Simulation summary

With DFT-PBEsol, we obtain for Na2AgTl3S6 (C2/m) (+0.75% biaxial strain in the (001) plane) a volume of 21 Å³ per atom.

With HSE06@PBE, we obtain for cubic Zr3N4 a calculated band gap of 1.8 eV. As measured, it has a band gap of 1.6 eV (cubic Th3P4 type, direct; spectroscopy combined with theory, soft X-ray spectroscopy).

With WC, we obtain for K2NiF4-type Sr2FeO4 (spins up-up-down-down) a density of states within about 0.4 eV of the Fermi level of 0.350 states/eV per atom and a largest spin moment on one atom of 2.692 μB. In experiments on Sr2FeO4 (I4/mmm), the ordered moment is 2.65 μB (for Fe, 1.8 K, neutron powder diffraction).

With optB88-vdW, we obtain for C7H6N4S (P-1, no. 2) (at 1.5 GPa) a calculated smallest direct gap of 1.944 eV.

With vdW-DF, we obtain for CS2 (P42/mnm, no. 136) (remark: doubtful) a mean electron mass of 1.74 electron masses.

With DFT (LDA), we obtain for ordered MgGe0.5Si0.5O3 (Cc, no. 9) a calculated band gap of 3.4 eV.

Calculations on Co3PdGe4 (C2/m, no. 12) with SevenNet-0 (machine-learned potential) yield a shear modulus (Hill average) of 35.12 GPa, a Young's modulus (Hill average) of 97.57 GPa, a Poisson's ratio (Hill average) of 0.389, a longitudinal speed of sound in a polycrystal of 4.764 km/s, a transverse speed of sound in a polycrystal of 2.030 km/s and an elastic Debye temperature of 283.6 K.

Calculations on Fe6Cu3PdMn2 (P4/mmm, no. 123) with DFT-PBEsol (remark: doubtful) yield an energy of formation of 0.1 eV per atom.